ordered Mg<sub>0.5</sub>Zn<sub>0.5</sub>O (Pmmn) by r2SCAN, without spin-orbit coupling, over all directions → electron effective mass m* 0.31 m_e
V<sub>2</sub>Mo<sub>4</sub>N<sub>7</sub> (P6<sub>3</sub>mc) by r2SCAN meta-GGA → modulus of elasticity in shear 246 GPa, Young's modulus E 601 GPa
CdInAsS (R3m) by r2SCAN+rVV10 → ρ 5.20 g/cm^3, energy relative to competing phases 20 meV per atom, energy of cohesion 3.08 eV atom⁻¹
Hf26O49Se3 (P1) by r2SCAN meta-GGA → bulk modulus B 175 GPa
AcP (R-3m) by r2SCAN meta-GGA → net magnetization 0.00 μB/atom
MoBeB (P6<sub>3</sub>/mmc) by DFT-LDA → E<sub>form</sub> -0.43 eV atom⁻¹
La2Th (I4/mmm), (001) surface by RPBE → adsorption energy of atomic hydrogen at the GGA-RPBE level -0.56 eV, adsorption energy of atomic oxygen at the GGA-RPBE level -2.57 eV, difference in energy of adsorption (H minus O) at the GGA-RPBE level 2.01 eV
Ca<sub>5</sub>Al<sub>6</sub>V<sub>4</sub>O<sub>24</sub> (I4<sub>1</sub>22) by HSE06, of the electrons alone, at long wavelengths → optical refractive index 1.841, birefringence magnitude 0.015
BaSc<sub>2</sub>OsGe (P4/nmm) by r2SCAN meta-GGA → modulus of elasticity in shear 33 GPa, Young's modulus E 83 GPa
LiCu<sub>4</sub>Sb (F-43m) by r2SCAN meta-GGA → net magnetization 0.00 μB/atom
ZrCoP (P-62m) by r2SCAN meta-GGA → E<sub>form</sub> -1.05 eV atom⁻¹
MgMo9Zn7Al18Ge (P1) by r2SCAN meta-GGA → E<sub>form</sub> -0.28 eV atom⁻¹
LiZnGa<sub>3</sub>As<sub>4</sub> (P-42m) by r2SCAN meta-GGA → bulk modulus B 68 GPa
TlGa<sub>3</sub>O<sub>6</sub> (Pna2<sub>1</sub>) by r2SCAN meta-GGA → hydrogenic donor binding energy 9.8 meV, donor Bohr radius 38.5 Å, static relative permittivity ε<sub>r</sub> screening a point charge 19.1
δ′-strontium metasilicate, (10-2) surface by r2SCAN meta-GGA → surface energy γ 0.88 J m⁻²
AgZnF<sub>3</sub> (Pm-3m) by r2SCAN meta-GGA → cell volume per atom 12.7 A^3/atom [measured: volume 11.77 Å³/atom (diffraction)]
Li<sub>5</sub>Ag<sub>4</sub>AuSc<sub>6</sub>In<sub>4</sub>O<sub>20</sub> (C2/m) by r2SCAN meta-GGA → ρ 5.79 g/cm^3, energy relative to competing phases 54 meV per atom
SbB<sub>4</sub>As<sub>3</sub>O<sub>16</sub> (P-4) by r2SCAN meta-GGA → modulus of elasticity in shear 41 GPa, Young's modulus E 97 GPa
FeTi<sub>4</sub>Sn<sub>3</sub>O<sub>16</sub> (C2/m) by r2SCAN+U → Young's modulus E 262 GPa
MgB2N2 (R-3m), (10-14) surface by r2SCAN+rVV10 → ionisation energy 2.36 eV
Ta<sub>2</sub>O<sub>5</sub> (tantala) (C2/m), (001) surface by r2SCAN meta-GGA (remark: may be polar) → surface energy γ 1.40 J m⁻²
Cu4CdFeIn2Te8 (P-4) by r2SCAN meta-GGA (remark: the magnetic order is undecided) → net magnetization 0.25 μB/atom
Pd<sub>7</sub>In (Fm-3m) by DFT-LDA → E<sub>form</sub> -0.24 eV atom⁻¹
Al2GeO5 (Cc) by r2SCAN meta-GGA → net magnetization 0.00 μB/atom
Sc5Ge2S3 (I4/mmm) by r2SCAN meta-GGA → cell volume per atom 19.1 A^3/atom
Fe<sub>2</sub>TaSi (Fm-3m) by r2SCAN meta-GGA → ρ 10.76 g/cm^3, energy relative to competing phases 105 meV per atom, energy of cohesion 5.77 eV atom⁻¹, electronic density of states at the Fermi level N(E<sub>F</sub>) 0.26 per eV per atom
CoPd2Pt2 (P2/m), (100) surface by r2SCAN meta-GGA → surface energy γ 1.76 J m⁻²
ordered In<sub>0.5</sub>Ga<sub>0.5</sub>F<sub>2</sub> (Pnma) by DD-r2SCANH with spin-orbit coupling → calculated E<sub>gap</sub> 4.36 eV
ordered TaRu<sub>2</sub>Sn<sub>0.5</sub>Ge<sub>0.5</sub> (P4/mmm), (113) surface by r2SCAN meta-GGA → surface energy γ 1.88 J m⁻²
TiMoN<sub>2</sub> (P6<sub>3</sub>/mmc), (10-12) surface by r2SCAN meta-GGA → E<sub>vac</sub> − E<sub>F</sub> 4.18 eV
triclinic copper(II) tungstate, (010) surface, on: cation by r2SCAN meta-GGA → adsorption energy E<sub>ads</sub> of H<sub>2</sub>O on a surface metal or metalloid cation -0.84 eV, adsorption energy E<sub>ads</sub> of NH<sub>3</sub> on a surface metal or metalloid cation -1.20 eV, relative energy of adsorption ΔE<sub>ad</sub>(H<sub>2</sub>O) − ΔE<sub>ad</sub>(NH<sub>3</sub>) at a surface metal or metalloid ion 0.35 eV
PtPb (P6<sub>3</sub>/mmc), (20-21) surface by r2SCAN meta-GGA → surface energy γ 0.85 J m⁻²